Calculated properties

Crystal	Space group	System	measured	Method	Remark	Calculated band gap [eV]
Rh2GaAs	No. 4	-	-	HSE06	-	0.0
Sr2Pt(OH)2S2	No. 12	-	-	HSE06	-	1.9
LiMg26Se26I	No. 216	-	-	PBEsol	-	2.3
SrNd2Ga2O7	No. 14	-	-	r²SCAN	4f levels left out	3.6
CdS2	No. 14	-	-	HSE06	-	2.1
Hf10SnO21	No. 2	-	-	HSE06	-	3.2
HgPt4Te3	No. 8	-	-	r²SCAN	-	0.0
Mg38TeSe31S6	No. 174	-	-	HSE06	-	3.3
ordered BaAgSb0.9375P0.0625	No. 38	no spin	-	HSEsol	-	0.5
MgScCrS4	No. 74	-	-	HSE06	-	2.5
Ag3TaS4	No. 215	-	-	HSE06	-	1.7
LiCuMgSe2	No. 156	-	-	HSE06	-	2.1
CrC16S7F48	No. 8	-	-	HSE06	-	3.8
gamma-Mg2GeO4	-	-	Mg2GeO4 (spinel, Fd-3m): optical gap = 5.1 eV (film, spectroscopic ellipsometry)	HSE06	-	5.2
ZrO2	Pca21	-	ZrO2 (phase not stated): band gap = 5.8 eV (indirect)	HSE06	-	5.5
ErY2CuO6	P-1	-	-	r²SCAN	4f levels left out	1.1
ZnCoO3	No. 15	-	-	HSE06	-	2.0
Ba2ZrNbO6	P-3	-	-	HSE06	-	1.6
AcSiSe3	No. 14	-	-	r²SCAN+rVV10	-	2.7
Ga4Sb2O9	No. 55	-	-	DD-RSH-CAM with spin-orbit coupling	-	5.0
KCaAu2As2	P-3m1	-	-	r²SCAN	-	0.0
TiGe2O6	No. 136	-	-	HSE06	-	3.3
HPC-Bi2O3	-	no spin	Bi2O3 (tetragonal): band gap = 2.78 eV	r²SCAN	-	2.0
GdAlO3 perovskite	Pnma	-	optical gap = 7.08 eV (host exciton energy)	HSE06	-	6.8